Simulation summary

PET-MAD-S 1.6 (machine-learned potential) predicts that Ge2SiSn (space group No. 160) has a volume per atom of 25 A^3/atom. r²SCAN predicts that SSeTeZn3 (space group No. 156) has a volume per atom of 24 A^3/atom. GGA-PBEsol predicts that Co2PtSi6 (space group No. 71) has a volume per atom of 14 A^3/atom. MACE-MPA-0 (machine-learned potential) predicts that Ag2BiO3 (space group Pc) has a volume per atom of 16 A^3/atom. In experiments on it, the volume is 14.99 Å³/atom (diffraction). GGA-PBE predicts that Cd4SSe3 (space group No. 47) has a volume per atom of 23 A^3/atom. PW91 predicts that MoRu (space group No. 187) has a volume per atom of 15 A^3/atom. PET-OMat-S (machine-learned potential) predicts that CuAu-ordered AsGa2P (space group No. 115) has a volume per atom of 22 A^3/atom. r²SCAN+D3(BJ) gives Al2Ga6Se7Te (space group No. 156) (+0.5% biaxial strain in the (10-10) plane) a volume per atom of 25 A^3/atom. r²SCAN gives half-Heusler AlGeLi a volume per atom of 18 A^3/atom. In experiments on it, the volume is 17.81 Å³/atom (293 K, diffraction). PBE+D3(BJ) gives 2H-GaS a volume per atom of 22 A^3/atom. In experiments on it, the volume is 21.57 Å³/atom (diffraction). GGA-PBEsol gives NaO6W2 (space group No. 225) a volume per atom of 13 A^3/atom. r²SCAN+D3(BJ) gives In4SeS3 (space group P-6m2) a volume per atom of 27 A^3/atom. SevenNet-0 (machine-learned potential) predicts that B4Nb2ScV (space group No. 1) (P1 order with 59% unlike pairs) has a volume per atom of 11 A^3/atom. MACE-MPA-0 (machine-learned potential) gives PbMg4SeTe4 (space group R3m) a volume per atom of 35 A^3/atom. GGA-PBE predicts that CaO6Sc2Sn (space group No. 146) has a volume per atom of 13 A^3/atom. MACE-MPA-0 (machine-learned potential) predicts that InO3Sc (space group No. 155) (-3% biaxial strain in the (0001) plane) has a volume per atom of 12 A^3/atom. GGA-PBE gives LiBS2 (space group R3m) a volume per atom of 15 A^3/atom. GFN1-xTB (tight binding) predicts that In4P2AsSb (space group P-4m2) (+1.5% biaxial strain in the (001) plane) has a volume per atom of 29 A^3/atom. GGA-PBEsol gives S3Se2Zn5 (space group No. 8) a volume per atom of 20 A^3/atom. SevenNet-l3i5 (machine-learned potential) gives hcp Li a volume per atom of 20 A^3/atom. Experiment gives it a volume of 21.34 Å³/atom (78 K, diffraction). MACE-MPA-0 (machine-learned potential) gives NbO4Ti (space group No. 119) (+0.75% uniaxial strain along [100]) a volume per atom of 13 A^3/atom. GGA-PBEsol predicts that BaO6SrZr2 (space group No. 38) (-0.75% uniaxial strain along [010]) has a volume per atom of 14 A^3/atom. rev-vdW-DF2 predicts that BC8 Sn (+1% uniaxial strain along [001]) has a volume per atom of 34 A^3/atom. Measurements on unstrained Sn (I41/amd) find a volume of 27.05 Å³/atom (diffraction). MACE-MPA-0 (machine-learned potential) predicts that Au4P2Sr (space group No. 166) has a volume per atom of 20 A^3/atom. r²SCAN gives GeSb2SeTe3 (space group No. 44) (at 3 GPa) a volume per atom of 29 A^3/atom. GGA-PBE gives GeScSbS4 (space group I-4m2) a volume per atom of 22 A^3/atom. GFN1-xTB (tight binding) predicts that C4Si3Sn (space group No. 215) (at 8 GPa) has a volume per atom of 11 A^3/atom. MACE-MPA-0 (machine-learned potential) predicts that RhPtO4 (space group Cmmm) (+0.75% uniaxial strain along [010]) has a volume per atom of 11 A^3/atom. r²SCAN predicts that Ag3Bi2SbTe6 (space group No. 164) has a volume per atom of 29 A^3/atom. GGA-PBEsol gives Hg2PbTe4Zn (space group No. 25) a volume per atom of 35 A^3/atom. GGA-PBE predicts that Ge3Pb4Sn (space group No. 160) has a volume per atom of 35 A^3/atom. GGA-PBEsol gives AgHgNaO2 (space group No. 107) a volume per atom of 15 A^3/atom.